Computed values

Crystal & Symmetry & Case & Method & Result & expt. \\
\hline
Ti4SiN3 & P-3m1 & - & linear response in r2SCAN & electron-phonon mass enhancement parameter λ 0.58 & - \\
(1 1 0) HfTiN₂ surface & P4/mmm, #123 & - & r²SCAN & E_surf 1.56 J/m2 & - \\
B₂OS₂ & P3̄m1, #164 & - & rev-vdW-DF2 & density 2.61 g/cm3; signed distance to the hull of all other phases (positive above) 7 meV atom⁻¹ & - \\
Y₅Bi₃O₁₂ & Im3̄m, #229 & - & r²SCAN & shear modulus G 50 GPa; E 130 GPa & - \\
RbLuF₄ & P2₁/m, #11 & - & r²SCAN & formation energy from the elements -3.94 eV per atom & - \\
ZnHfF₆ & Fm3̄m, #225 & - & PBE0, of the electrons alone, at long wavelengths & birefringence 0.000; index of refraction 1.410 & - \\
Al2O3 & Pna21 & - & r²SCAN & lattice thermal conductivity along the most conductive direction at 600 K (BTE, r2SCAN) 5.85 W/(m·K) & - \\
TiOF (titanium(III) oxyfluoride) & Pmn2₁, #31 & - & r²SCAN & density 3.96 g/cm3; signed distance to the hull of all other phases (positive above) 34 meV atom⁻¹; E_coh 6.15 eV per atom & TiOF (rutile, P42/mnm): density 4.22 g/cm³ (X-ray density, X-ray cell) \\
Mn₂SbTe & P6̄m2, #187 & - & r²SCAN & calculated electronic band gap 0.00 eV & - \\
(1 1 1) LiSr₆Mg₂₃ surface & Fm3̄m, #225 & - & r²SCAN & E_surf 0.66 J/m2 & - \\
Tl2ZnSiTe4 & I-42m & - & r²SCAN & shear modulus G 13 GPa; E 34 GPa & - \\
SrHgSiS₄ & Pnn2, #34 & - & r²SCAN & clamped-ion dielectric permittivity ε(∞) 5.28 & - \\
Zn₁₀Ni₃O₁₆ & C2/m, #12 & temperature: 450 & r2SCAN+U & largest eigenvalue of κ_lat (r2SCAN+U, phonon BTE, T = 450 K) 2.02 W/(m·K); directionally averaged isotopically pure lattice thermal conductivity κ_lat at 450 K from the Boltzmann transport equation with r²SCAN+U 1.67 W/(m·K); four-phonon scattering fraction for heat-carrying modes at 450 K from the Boltzmann transport equation with r2SCAN+U 25.3 %; phonon mean free path at 50% cumulative lattice thermal conductivity at 450 K (BTE, r2SCAN+U) 9.3 nm; κL along a at 450 K (BTE, r2SCAN+U) 1.93 W/(m·K); b-axis κL at 450 K from the phonon BTE with r2SCAN+U 1.59 W/(m·K) & - \\
GeMoN₄ & R3m, #160 & - & r²SCAN & electron effective mass in the lightest direction 0.61 m_0; m*e along the heaviest axis 19.6 m_0; vertical energy gap from the conduction band edge to the next band up 1.78 eV; closest approach in energy of the next band to the lowest conduction band in the vicinity of the CBM 1.64 eV; abs(Ec↑ − Ec↓) 0.00 eV; mh* along the lightest direction 0.40 m_0 & - \\
B4C & Cm & - & r²SCAN & shear modulus G 212 GPa; E 495 GPa & B4C (R-3m): Young's modulus 440 GPa (ceramic, sintered); B4C (rhombohedral, R-3m): shear modulus 185 GPa \\
Pt5SbSe3 & Pc & - & r²SCAN & mean atomic volume 19.4 Å³ per atom & - \\
corundum-type Co₄Nb₂O₉ & - & - & r2SCAN+U & bulk modulus K 174 GPa & bulk modulus 158.2 GPa (equation-of-state fit to high-pressure cell volumes) \\
CrSi2-type WAl₂ & - & - & r²SCAN & formation energy from the elements -0.02 eV per atom & - \\
La2YSi6N11 & P4bm & - & HSE & calculated electronic band gap 4.33 eV & - \\
YSeS & P21/c & - & HSE & calculated smallest direct gap 1.75 eV & - \\
CrRh₃O₆ & R3, #146 & - & r²SCAN & shear modulus G 111 GPa; E 289 GPa & - \\
SrTi₂O₅ & Cmcm, #63 & temperature: 300, carriers: holes, doping: 19 & r²SCAN & effective polar phonon energy 77 meV; longitudinal elastic modulus (AMSET input) 222 GPa & - \\
Y₃Zn₂Al₂Si₄ & P6₃/mmc, #194 & - & r²SCAN & mean atomic volume 19.7 Å³ per atom & - \\
Rb₂Ra₅Pd₂Te₂ & P3̄m1, #164 & - & r2SCAN+rVV10 & density 5.02 g/cm3; signed distance to the hull of all other phases (positive above) 81 meV atom⁻¹; E_coh 3.00 eV per atom; density of states at the Fermi level 0.55 per eV per atom & - \\
NiGaSi & F-43m & element: Ni & r2SCAN, harmonic & 1D u_rms(Ni) at 298 K (r2SCAN) 0.077 Å & - \\
Y₂Zr₂O₇ (yttrium zirconate) & Ama2, #40 & - & r²SCAN & formation energy from the elements -3.79 eV per atom & Y2Zr2O7 (Fm-3m): formation enthalpy -985.18 kcal/mol, or -3.8838 eV/atom (298 K) \\
AuAlGeTe₄ & I4̄, #82 & temperature: 600, bands: hse06, carriers: holes, doping: 19 & r2SCAN's bands fitted to HSE06's (with spin-orbit coupling) & SOC-included HSE06 gap of the input bands 0.66 eV & - \\
RbB2PO6 & Pna21 & temperature: 300 & HSE & largest principal value of the lattice thermal conductivity tensor at room temperature (HSE06, phonon BTE) 2.93 W/(m·K); isotropic average of κl at room temperature in the absence of isotopic disorder (HSE06 Boltzmann transport calculation) 1.60 W/(m·K); relative weight of the four-phonon channel in the scattering of phonons that carry heat, from HSE06-based Boltzmann transport at room temperature 19.1 %; thermal-conductivity-weighted median phonon mean free path at room temperature from HSE06 BTE calculations 2.6 nm; κL along a at room temperature (HSE06, BTE) 1.31 W/(m·K); κph,b (300 K, HSE06 BTE) 0.29 W/(m·K) & - \\
Na₂O₂ (disodium peroxide) & P6₃/mmc, #194 & - & HSE & calculated electronic band gap 3.77 eV & - \\
Cs₂Mo₃O₁₀ & C2/c, #15 & - & HSE & net spin moment 0.00 μB/atom & - \\
(1 1 0) YAlS₃ surface & Pnma, #62 & - & r²SCAN & E_surf 0.75 J/m2 & - \\
Li₅Ni₄GaTi₂O₁₂ & C2, #5 & - & r²SCAN & largest local moment 1.61 μB; saturation magnetization 0.00 T; energy gain of the FM state over the most stable alternative spin configuration -60 meV per magnetic atom & - \\